Strontium at the sodium position in Cs$_2$NaLi$_3$As$_2$ [Pm] (1-in-4 replacement) was studied in vdW-DF-cx (remark: doubtful), where its total magnetization of the cell equals 0.000 μ_B and its maximum local spin moment equals 0.000 μ_B.
A (100) slab of NaBGeO$_4$ [I$\bar{4}$] (film thickness 9.6 Å) was studied in HSE06, where its surface energy σ equals 1.45 J/m^2.
The (001) surface of ZrIr2Si [Cmcm] (10.3 Å film) was studied in r²SCAN, where its density of states N(E) averaged over approximately E$_F$ ± 0.2 eV equals 0.594 states/eV per atom.
GdSI [Pmmn] was studied in rVV10, where its enthalpy of formation equals -2.06 eV/atom.
nickel(II) pyrovanadate [C2/c] was studied in HSE06 (remark: not the ground state), where its electron effective mass equals 1.92 m_e.
GeS2 [Fdd2] was studied in HSE06 (remark: doubtful: it relaxed to a cell whose proportions differ from the given one's by over 8%), where its calculated VBM–CBM gap equals 3.54 eV. In the lab, GeS2 (phase not stated) shows a band gap of 3.4 eV.
Within HSEsol, a nanosheet of 12H-cadmium(II) iodide [P$\bar{3}$m1] (2-layer-thick film) is found to have a calculated VBM–CBM gap of 3.27 eV. Experimentally, CdI2 (P63mc) has a band gap of 3.2 eV (an indirect gap, at an unstated temperature, by optical absorption, on a single crystal).
Within r²SCAN, magnesium at the zinc position (8-fold site) in Ru$_9$Zn$_7$Sb$_8$ [Fm$\bar{3}$m] (1-in-7 replacement) is found to have a ΔE$_{sub}$ of 0.55 eV.